DFT-PBEsol predicts that Al4Ir2Mn (R-3m, No. 166) has a volume of 14.7 Å3/atom.
PET-OMat-S (machine-learned potential) predicts that SnCuAu2 (Fm-3m, No. 225) (at p = 4 GPa) has a volume of 17.6 Å3/atom.
DFT-PBEsol predicts that BiInTlLaSe4 (P2/m, No. 10) has a volume of 29.6 Å3/atom.
DFT (r2SCAN) gives WMoLa2N6 (R3, No. 146) a volume of 13.1 Å3/atom.
WC gives SnLa2CaO6 (R-3, No. 148) a volume of 14.5 Å3/atom.
r2SCAN+rVV10 gives ordered NiBr0.5Cl1.5 (P1, No. 1) (P1-ordered, unlike-pair fraction 50%) a volume of 20.9 Å3/atom.
vdW-DF2 predicts that Sr4Sb2O (I4mm) has a volume of 32.6 Å3/atom.
OFR2 gives ZrAgGe (I4/mmm) a volume of 18.1 Å3/atom.
In experiments on C30H12O4 (P-1) at ambient pressure, the volume is 9.88 Å³/atom (298 K, diffraction). rVV10 gives C30H12O4 (P-1, No. 2) (at p = 2 GPa) a volume of 8.7 Å3/atom.
DFT-PBEsol gives Hf9Ni11 (I4/m) (at 4 GPa) a volume of 14.8 Å3/atom.
DFT-PBEsol predicts that InCoFe (I4mm, No. 107) has a volume of 13.8 Å3/atom.
DFT (r2SCAN) gives YPd2Bi (P4/mmm) (P4/mmm order with 33% unlike pairs) a volume of 21.3 Å3/atom.
DFT-PBEsol gives Rh5Ta (Cmmm, No. 65) (+1% (010) biaxial strain) a volume of 14.2 Å3/atom.
DFT-PBEsol gives Ge6Si3C (R3m, No. 160) (-1.2% (0001) biaxial strain) a volume of 19.3 Å3/atom.
DFT-PBEsol gives MgSr2H6 (P-3m1, No. 164) (uniaxial strain ε = +2% along [11-20]) a volume of 11.8 Å3/atom.
DFT-PBEsol predicts that Sn2CoMn3V2 (R3m, No. 160) has a volume of 13.0 Å3/atom.
r2SCAN+D3(BJ) gives C6H8N8S8 (C2/m) (at 3 GPa) a volume of 11.8 Å3/atom.
CHGNet 0.3.0+D3(BJ) (machine-learned potential) predicts that 1T-hafnium disulphide (uniaxial strain ε = -1% along [0001]) has a volume of 21.7 Å3/atom.
DFT (r2SCAN) gives InCdKCl6 (P312, No. 149) a volume of 29.5 Å3/atom.
PET-OMat-S (machine-learned potential) predicts that InB3N4 (Cm, No. 8) has a volume of 8.8 Å3/atom.
DFT (r2SCAN) predicts that AlCu3Ni (I4mm, No. 107) (at p = 5 GPa) has a volume of 11.4 Å3/atom.
DFT-PBEsol gives FeMn (C2/m, No. 12) a volume of 10.0 Å3/atom.
DFT (r2SCAN) gives ordered Ga0.625Al0.375Sb (Amm2, No. 38) a volume of 29.1 Å3/atom.
DFT (r2SCAN) predicts that Al3Ga4PAs6 (R3m, No. 160) has a volume of 22.5 Å3/atom.
SevenNet-l3i5 (machine-learned potential) predicts that Ni2CoTa (P4/mmm, No. 123) has a volume of 12.3 Å3/atom.
DFT-PBEsol gives Li4Sc4Te7Se (R3m, No. 160) a volume of 25.3 Å3/atom.
DFT (r2SCAN) predicts that Sn4CuNi2 (R-3m, No. 166) has a volume of 18.7 Å3/atom.
r2SCAN+SOC predicts that Zn4Ru2La3 (C2/m, No. 12) has a volume of 22.1 Å3/atom.
Experimentally, Tl2MnSnTe4 (I-42m) has a volume of 31.72 Å³/atom (175 K, diffraction). DFT (r2SCAN) gives Tl2MnSnTe4 (I-42m) a volume of 33.3 Å3/atom.
DFT-PBEsol gives Ag4CuCl5 (R3m) a volume of 23.5 Å3/atom.
SOGGA gives Ag3CdTi4Zr4 (I4mm, No. 107) a volume of 18.6 Å3/atom.
DFT (r2SCAN) gives Li8AuCu (I41/a, No. 88) (-1% (001) biaxial strain) a volume of 15.8 Å3/atom.